First-principles data

Task: estimate the r²SCAN result for Au1 Cu1 In2 O2 Se2 in P-4m2.
Answer: mean atomic volume 17.1 Å^3/atom

Q: What does SevenNet-0 (machine-learned potential) give for Ca2 In1 Pt2 in C2/c (under biaxial strain of +1% in the (100) plane)?
A: The mean atomic volume is 23.6 Å^3/atom.

Q: What does LDA give for S1 Si1 Te1 in P2/m?
A: The mean atomic volume is 22.1 Å^3/atom.

Task: estimate the GGA-PBEsol result for Ni1 Ti1 in P31m (P = 2 GPa).
Answer: mean atomic volume 12.9 Å^3/atom
In the lab, Ni1 Ti1 (P21/m) at ambient pressure shows a volume of 13.68 Å³/atom (diffraction).

Q: What does MACE-MPA-0 (machine-learned potential) give for Co7 Ni2 in P-31m?
A: The mean atomic volume is 10.9 Å^3/atom.

Task: estimate the rVV10 result for C6H5ClN2O2 in Pc (P = 0.5 GPa).
Answer: mean atomic volume 10.3 Å^3/atom
Experimentally, C6H5ClN2O2 (Pc) at ambient pressure has a volume of 11.31 Å³/atom (293 K, diffraction).

Q: What does MACE-MPA-0+D3(BJ) (machine-learned potential) give for CsRbLi2SnO4 in P-1?
A: The mean atomic volume is 17.3 Å^3/atom.

Task: estimate the GGA-PBEsol result for Cd3ZnS3Te in P3m1 (+2% uniaxial strain along [11-20]).
Answer: mean atomic volume 25.6 Å^3/atom

Q: What does MACE-MPA-0 (machine-learned potential) give for AuSbO2 in R-3m (-2% biaxial strain in the (0001) plane)?
A: The mean atomic volume is 17.2 Å^3/atom.

Task: estimate the MACE-MPA-0 (machine-learned potential) result for Er1 Si1 Ti1 in P4/nmm (under biaxial strain of +1.6% in the (110) plane).
Answer: mean atomic volume 20.3 Å^3/atom

Task: estimate the r2SCAN+SOC result for ScPd2Sb in Fm-3m.
Answer: mean atomic volume 17.7 Å^3/atom

Q: What does SevenNet-0 (machine-learned potential) give for Ag2 Mn2 Ni1 O6 in R3 (P = 4 GPa)?
A: The mean atomic volume is 11.6 Å^3/atom.

Task: estimate the HSE result for C6 Si3 Ta2 Ti1 in P3m1 (under biaxial strain of +3% in the (11-20) plane).
Answer: mean atomic volume 12.5 Å^3/atom

Q: What does HISS give for La3 Mg4 Sr1 in P4/mmm?
A: The mean atomic volume is 33.1 Å^3/atom.

Task: estimate the GGA-PBEsol result for Al4 As1 Ga3 P6 in R3m (under biaxial strain of +2.4% in the (0001) plane).
Answer: mean atomic volume 21.4 Å^3/atom

Q: What does GGA-PBEsol give for Cu1 In3 Sb2 Te2 in P-4m2?
A: The mean atomic volume is 32.1 Å^3/atom.

Q: What does PET-OMAD-S+D3(BJ) (machine-learned potential) give for Al1 Cl1 S1 in R3m (under uniaxial strain of +0.8% in the [11-20] direction)?
A: The mean atomic volume is 22.0 Å^3/atom.

Q: What does r²SCAN give for MnRhNiGa in Pmmm?
A: The mean atomic volume is 13.0 Å^3/atom.

Q: What does GGA-PBEsol give for La1 Pb2 Pt1 Si1 in I4mm (under uniaxial strain of +2.4% in the [110] direction)?
A: The mean atomic volume is 24.3 Å^3/atom.

Q: What does r2SCAN+D3(BJ) give for H1 Nb1 S2 in R3m?
A: The mean atomic volume is 15.0 Å^3/atom.

Q: What does r²SCAN give for F6 Fe1 Pt1 in P-31c (ferromagnetic)?
A: The mean atomic volume is 12.4 Å^3/atom.

Task: estimate the HSE result for Co1 Ti4 Zn3 in P4/mmm.
Answer: mean atomic volume 14.6 Å^3/atom

Task: estimate the r²SCAN result for Bi1 La3 Se2 in P-3m1 (P = 1.5 GPa).
Answer: mean atomic volume 30.4 Å^3/atom

Q: What does GGA-PBEsol give for Al1 Cu4 in P2_13 (under biaxial strain of -1% in the (110) plane)?
A: The mean atomic volume is 12.1 Å^3/atom.